crystal  space group  case  method  remark  result  measured
Sn3BiSbSe6  P312  -  HSE06  -  formation energy per atom -0.29 eV atom⁻¹  -
Rb4HCl2Br  P2/m  +0.5% uniaxial strain along [100]  PBEsol  without LO-TO splitting  highest optical phonon frequency at Γ 435 cm-1  -
Hf2ZrTe3H6  Cm  -  HISS+SOC  doubtful  effective mass of electrons 0.27 m₀  -
YScPd2  Fm-3m  -  PET-OMat-S (machine-learned potential)  -  formation energy per atom -0.86 eV atom⁻¹  -
ScAlN2  Pmmn  +3% uniaxial strain along [100], other dimensions held  SevenNet-l3i5 (machine-learned potential)  -  E_strain 11.30 meV atom⁻¹; uniaxial normal stress (compression negative) 11.65 GPa  -
ZnTe  F-43m  -0.5% biaxial strain in the (001) plane  PBEsol  -  volume 27.8 Å³ per atom  unstrained ZnTe (F-43m): volume 28.22 Å³/atom (diffraction)
Na2PH  I4mm  -  PBEsol  -  mean electronic dielectric constant ε∞ 4.823; n∞ (orientational average) 2.196  -
Ti4Zn  I4/mmm  -  AM05  -  electronic density of states near the Fermi level (within about 0.2 eV) 1.173 states/eV per atom  -